First-principles data

We ran GGA-PBEsol on NaSbS₂ [C2/m] ((001) plane strained biaxially by -1.5%) (remark: doubtful: the gap is so narrow that the bands may be inverted) and found that its hole effective mass (harmonic mean over directions) is 0.060 m_e.
We ran rev-vdW-DF2 on GeO [Cmce] and found that its V/N is 15.1 Å^3/atom.
When Nb3In [P4/mmm] is calculated with r²SCAN, the V/N is 18.9 Å^3/atom. Experiment gives Nb3In (Pm-3n) a volume of 18.64 Å³/atom (diffraction).
We ran r²SCAN on YNiAlGa [Cmc2₁] and found that its density of states N(E) averaged over approximately EF ± 0.2 eV is 0.378 states/eV per atom, its isotropic shear modulus μ (Hill approximation) is 59.56 GPa, its E_VRH is 148.6 GPa, its isotropic Poisson ratio (VRH) is 0.247, its longitudinal acoustic velocity (polycrystalline average) is 5.522 km s⁻¹ and its shear sound speed (polycrystalline) is 3.199 km s⁻¹.
We ran r²SCAN on RbKCl₂F₁₂ [R-3] and found that its V/N is 14.4 Å^3/atom.
When CaV₂O₆ [C2/m] (-1% uniaxial strain parallel to [010]) is calculated with r²SCAN (remark: doubtful), the conduction-band effective mass is 5.91 m_e.
When Sc₄CSeS₂ [P-1] is calculated with HSE, the density of states N(E) averaged over approximately EF ± 0.4 eV is 0.253 states/eV per atom.
We ran r2SCAN+rVV10 on Co₂CuSn₄ [C2/m] and found that its density of states N(E) averaged over approximately EF ± 0.2 eV is 0.665 states/eV per atom.
We ran BEEF-vdW on gamma-GeSe [P63mc] (remark: doubtful: it relaxed to a cell whose proportions differ from the given one's by over 8%) and found that its isotropic shear modulus μ (Hill approximation) is 11.47 GPa, its E_VRH is 28.84 GPa, its second-order elastic constant C11 is 79.91 GPa, its second-order elastic constant C12 is 25.56 GPa and its second-order elastic constant C13 is 4.64 GPa.
We ran PET-MAD-S 1.6 (machine-learned potential) on BaRuPF [P4/nmm] (remark: without LO-TO splitting) and found that its highest optical phonon frequency at Γ is 359 1/cm.
We ran GGA-PBEsol on TiW₅Al₂ [P-4m2] and found that its ΔHf is -0.13 eV atom⁻¹.
When Y₂Mn₃CoSi₄ [P-4m2] is calculated with PET-OMat-S (machine-learned potential), the ΔHf is -0.68 eV atom⁻¹.
We ran PET-OMAD-S (machine-learned potential) on ordered Hf₀.₅Zr₀.₅N [C2/m] and found that its isotropic shear modulus μ (Hill approximation) is 143.9 GPa, its E_VRH is 363.2 GPa, its isotropic Poisson ratio (VRH) is 0.262, its longitudinal acoustic velocity (polycrystalline average) is 6.464 km s⁻¹, its shear sound speed (polycrystalline) is 3.672 km s⁻¹ and its θD from elastic constants is 537.2 K.
When HfSn₃S₆Se₂ [P3m1] (under biaxial strain of +3% in the (10-10) plane, other dimensions fixed) is calculated with HSE06+D3, the average nearest-neighbor distance is 2.577 Å, the shortest Hf–X distance (X in the first shell) is 2.544 Å and the longest Hf bond length in the first coordination shell is 2.570 Å.
When Al₂GeS [I-42d] is calculated with r²SCAN, the conduction-band effective mass is 0.32 m_e.
We ran HSE on Si₂CO₆ [C2] (under biaxial strain of +1.5% in the (001) plane, other dimensions fixed) and found that its theoretical bandgap energy is 8.03 eV.
When chalcopyrite AgInS₂ [I-42d] is calculated with HSE, the V/N is 24.8 Å^3/atom. When it is measured, the volume is 24.16 Å³/atom (diffraction).
When CaZrSe₃ [Pnma] is calculated with PET-OMAD-S (machine-learned potential), the V/N is 23.8 Å^3/atom.
We ran DFT-LDA on Co₂PtNiSi₂ [P-4m2] and found that its ΔHf is -0.47 eV atom⁻¹.
When In3BN3P [Cm] is calculated with HSE, the density of states N(E) averaged over approximately EF ± 0.2 eV is 0.021 states/eV per atom.
When Mg2HgS2Te [Cmc21] is calculated with HSE, the ΔHf is -1.00 eV atom⁻¹.
When B3NAs2 [P3m1] is calculated with r²SCAN, the ΔHf is 0.10 eV atom⁻¹.
We ran PET-OMat-S (machine-learned potential) on RhNi₃Ag₄ [R3m] and found that its second-order elastic constant C44 is 37.14 GPa, its isotropic Poisson ratio (VRH) is 0.344, its longitudinal acoustic velocity (polycrystalline average) is 4.438 km s⁻¹, its shear sound speed (polycrystalline) is 2.166 km s⁻¹ and its θD from elastic constants is 296.0 K.
We ran r2SCAN+rVV10 on In2PbF4 [I4/mmm] and found that its absorption edge at α = 10 μm⁻¹ is 2.252 eV, its R at 589 nm is 30.10 %, its refractive index at 589 nm is 3.429, its extinction coefficient at 589 nm is 0.082, its refractive index at 193 nm is 1.446 and its extinction coefficient at 193 nm is 0.698.